DFT results

Formula & Symmetry & System & Functional & Remark & Result & observed \\
\hline
hexagonal PrNi5 & P6/mmm & - & vdW-DF-cx & 4f moments left out & total magnetic moment per atom 0.23 μ_B/atom & - \\
monoclinic La2Ti2O7 & P21 & - & PBE+D3 & - & formation enthalpy -3.39 eV per atom & - \\
wulfenite (PbMoO4) & - & - & PBEsol, harmonic, on the crystal relaxed again in that & - & NAC-corrected ω_max at Γ 877 cm-1 & - \\
orthorhombic CaCl2 & Pnnm & - & r2SCANh & - & calculated energy band gap 6.87 eV & band gap = 10.5 eV (single crystal, XPS and quantum yield) \\
monoclinic MoOCl2 & C2/m & - & PBE0 & - & unit-cell edge length a 14.901 Å; b-axis length 3.754 Å; lattice constant c 6.605 Å; lattice parameter β 104.63 ° & a = 12.721, b = 3.755, c = 6.524 Å (monoclinic NbOCl2-type layered, on the paper's own axes) \\
downeyite (SeO2) & - & - & BEEF-vdW, with its ensemble's spread & - & formation enthalpy -0.65 eV per atom & formation enthalpy = -230 kJ/mol (298 K) \\
zinc-blende CdS & - & - & HSE06+D3 & - & unit-cell edge length a 5.808 Å & a = 5.825 Å (cubic, 300 K) \\
trigonal Rb3Sb2Br9 & P-3m1 & on the r2SCAN+rVV10 structure & DD-r2SCANH with spin-orbit coupling & - & calculated energy band gap 2.87 eV & optical gap = 2.48 eV \\
alpha-ThSi2-type LaSi2 & - & - & PBE+D3 & - & unit-cell edge length a 4.262 Å; lattice constant c 13.804 Å & a = 4.31 Å \\
monoclinic Ca3WO6 & P21/c & - & BLYP & - & formation enthalpy -2.98 eV per atom & formation enthalpy = -2930.5 kJ/mol, or -3.0372 eV/atom (298 K) \\
tetragonal LaB4 & P4/mbm & - & PBEsol & - & formation enthalpy -0.59 eV per atom & - \\
FeB-type MnB & Pnma & - & B3LYP & - & formation enthalpy -0.10 eV per atom & formation enthalpy = -75.3 kJ/mol, or -0.39 eV/atom (298 K) \\
trigonal Cr2N & P-31m & - & rev-vdW-DF2 & - & Cr spin moment 0.00 Bohr magnetons & - \\
Nb2AlC MAX phase & - & - & rVV10 & the same as without the splitting, since it is a metal in rVV10 & NAC-corrected ω_max at Γ 612 cm-1 & - \\
layered Cs3Sb2I9 & - & - & r2SCAN+rVV10 & - & calculated minimum direct energy gap 1.57 eV & - \\
monoclinic Bi2Hg3S2Cl8 & C2/m & on the r2SCAN+rVV10 structure & G₀W₀@r2SCAN, plus r2SCAN's shift by spin-orbit coupling & - & calculated energy band gap 4.04 eV & optical gap = 3.26 eV (at an unstated temperature, by optical measurement) \\